At the PET-OMAD-S (machine-learned potential) level, a neutral V vacancy (next to 1 S and 5 Se) in WVS2Se2 in P1 (24-atom cell, from the pure elements) (remark: doubtful: it includes the strain energy of another functional's geometry) shows a formation energy of 5.12 eV.
According to HSE06, a (0 1 0) slab of monoclinic Pb4SnS4Se in Cm, no. 8 (6.3 Å film) has an electron affinity of 3.63 eV.
At the PBEsol level, tetragonal Sc4TiN4 in I4/m, no. 87 shows a minimum optical phonon frequency ω_min at the Γ point (imaginary modes negative) of 244.8 1/cm.
At the HSE06 level, Cl on the B site in trigonal SrPt2B in P3212, no. 153 (1 in 9) shows a substitution energy of 0.45 eV.
At the PBEsol level, SrLaGe4 in I-4m2 shows a density of states within about 0.4 eV of the Fermi energy of 0.394 states/eV per atom.
According to MEAM (force field), triclinic FeCo4Ni7 in P-1, no. 2 has a compression modulus of 195 GPa.
According to r2SCAN, RhGa4Al in I4/mcm has a cell volume per atom of 16.4 Å^3/atom.
According to BEEF-vdW, a (1 0 0) slab of orthorhombic Ba2MgP2 in Cmc21, no. 36 (8.9 Å film) has an ionization potential (IP) of 3.51 eV.
At the rev-vdW-DF2 level, a neutral Ga-on-Rh antisite (6-fold site) in Rh5GaS8 in F222 (28-atom cell) shows a density of states within about 0.4 eV of the Fermi energy of 0.443 states/eV per atom.
According to PBEsol, the (110) surface of MnNi2Ga3 in P4/mmm (7.7 Å film) has a γ_surf of 1.47 J m-2.
According to PBEsol, the (001) surface of CeAgSi2 in Cmcm (4.1 Å film) has a work function Φ of 3.86 eV.
At the HSE06 level, Ni substituting for Al in delafossite AgAlO2 in R-3m (25% Ni) shows a calculated largest gap near EF of 1.687 eV, a calculated energy gap between occupied and unoccupied states of 0.000 eV, a cell spin magnetic moment of 1 μ_B and a maximum site-projected spin moment of 1.240 μ_B. In experiments on undoped AgAlO2 (R-3m), the optical gap is 3.6 eV (powder, diffuse reflectance).
At the r2SCAN+SOC level, As on the N site in tetragonal Sr2RhAuN in P4/mmm, no. 123 (1 in 6) shows a density of states within about 0.4 eV of the Fermi energy of 0.377 states/eV per atom.
According to PBEsol, the (10-10) surface of Ti2Ru3Ga in P-3m1 (7.4 Å film) has a γ_surf of 2.84 J m-2.
At the r2SCAN+D4 level, In on the Zn site (site 1 of 2) in rhombohedral AgZn2Ga in R3m, no. 160 (25% In) shows a density of states within about 0.4 eV of the Fermi energy of 0.280 states/eV per atom.
At the LDA level, a (0 1 0) slab of monoclinic PdGa3Sn in P21/m, no. 11 (3.9 Å film) shows a work function Φ of 4.37 eV.
At the PET-OMat-S (machine-learned potential) level, P on the C site (next to 3 Hf, 2 Nb and 1 Ta) in triclinic Hf3Ta2NbC6 in P-1, no. 2 (1 in 12) shows a substitution energy of 1.27 eV.
According to PBEsol, a (10-11) slab of rhombohedral Ti2Au2C in R-3m, no. 166 (7.9 Å film) has a γ_surf of 1.81 J m-2.
At the M06-2X level, tetragonal CrBO4 in I-4, no. 82 shows a calculated energy gap between occupied and unoccupied states of 6.026 eV and a maximum site-projected spin moment of 1.179 μ_B.
According to SevenNet-0 (machine-learned potential), trigonal Ni2Au3CuSn6 in P-31m, no. 162 has an elastic stiffness coefficient c44 of 25.14 GPa, a Voigt-Reuss-Hill Poisson ratio ν_VRH of 0.395, a longitudinal wave speed cL in a polycrystal of 3.406 km s⁻¹, a polycrystalline transverse sound velocity of 1.421 km s⁻¹ and a Debye temperature from elastic wave velocities of 174.4 K.
According to vdW-DF-cx, a (0 0 1) slab of rock-salt indium(III) arsenide in Fm-3m, no. 225 (11.3 Å film) has a calculated energy gap of 0.00 eV. In experiments on bulk InAs (F-43m), the band gap is 0.35 eV (bulk).
At the HSE06 level, B on the C site (site 1 of 2) in rhombohedral Ti5V2C3 in R-3m, no. 166 (1 in 12) (remark: doubtful: it includes the strain energy of another functional's geometry) shows a substitution energy of 1.03 eV.
According to HSE06, a (11-20) slab of trigonal Ba2Zn2O2SeTe in P3m1, no. 156 (6.3 Å film) has a mean nearest-neighbor separation of 2.164 Å, a film thickness t from the outermost nuclear positions of 4.702 Å and a shortest interatomic distance of 1.832 Å.
At the r2SCAN level, N substituting for S (6-fold site) in Ca3Sc3ZnS8 in R-3m (1 in 16) (remark: doubtful) shows a substitution energy of 1.25 eV.
According to r2SCAN+rVV10, Cs2SnHgBr6 in R-3 has a calculated minimum vertical band gap of 1.278 eV.
At the TM level, monoclinic K4BiSb3S4Se4 in Cm, no. 8 (remark: doubtful: it includes the strain energy of another functional's geometry) shows an energy of mixing ΔE_mix (reference states: KBiSSe and KSbSSe, both in space group Cm) of 2.286 meV/atom.
At the Stillinger-Weber (force field) level, tetragonal ordered Hg0.4Zn0.6Te in I-4m2, no. 119 shows a cell volume per atom of 30.4 Å^3/atom.
At the HSE06 level, SrPdP in P213 (remark: doubtful: it includes the strain energy of another functional's geometry) shows an enthalpy of formation of -1.10 eV/atom.
According to HSE06, Lu on the Y site (14-fold site) in hexagonal Y5Ir3 in P63/mcm, no. 193 (1 in 20) has a substitution energy of -0.18 eV.
According to LDA, Hg on the In site in cubic ZnIn2 in Fm-3m, no. 225 (1 in 16) (remark: doubtful: it includes the strain energy of another functional's geometry) has a substitution energy of -0.07 eV.
At the MACE-MPA-0+D3(BJ) (machine-learned potential) level, GaAlO3 in P21/m shows a cell volume per atom of 10.8 Å^3/atom.
At the PBEsol level, neutral antisite vanadium on the Ta sublattice (site 2 of 2) in rhombohedral TiTa2VC3 in R3m, no. 160 (28-atom cell, from the pure elements) shows a formation energy of 0.50 eV.